Calculations on the (100) surface plane of Zn6S5Te (C2) (t_film = 17.4 Å) with DFT (LDA) yield a calculated smallest direct gap of 1.607 eV. With HSE06+D3, we obtain for ZrSn2Se6 (P-31m) a calculated smallest direct gap of 1.089 eV. With hybrid DFT (HSE06), we obtain for the (100) surface of SrS3 (P-421m) (16.6 Å film) a calculated smallest direct gap of 2.392 eV. With HSE06@PBE, we obtain for the (010) surface of Cd5S3Se2 (Cm) (6.3 Å film) a calculated smallest direct gap of 2.467 eV. Calculations on the (10-10) surface plane of MgCd2S3 (P-3m1) (t_film = 9.8 Å) with hybrid DFT (HSE06) yield a calculated smallest direct gap of 1.528 eV. When GeO2 (rutile, P42/mnm) is measured, the band gap is 4.68 eV (10 K, optical absorption). Calculations on beta-cristobalite-type germanium dioxide (I-42d) with PBE0@PBE yield a calculated smallest direct gap of 6.771 eV. With HISS, we obtain for a (010) film of Cd2HgTe3 (about 14 Å thick ({110} on the underlying cubic axes)) a calculated smallest direct gap of 1.878 eV. Calculations on a sheet of Pt2Se3Te (Pm) (1 layer) with DFT (LDA) yield a calculated smallest direct gap of 1.053 eV. With HSE06+D3, we obtain for silicon monotelluride (SiTe) (Cmc2_1) a calculated smallest direct gap of 1.111 eV. With DFT (r2SCAN), we obtain for Rb2CaZn2Se4 (C2/m) a calculated smallest direct gap of 2.361 eV. With DFT (r2SCAN), we obtain for Cs2CeI6 (Fm-3m) a calculated smallest direct gap of 0.942 eV. With HISS, we obtain for ordered PbS0.4Se0.2Te0.4 (C2/m) a calculated smallest direct gap of 1.069 eV.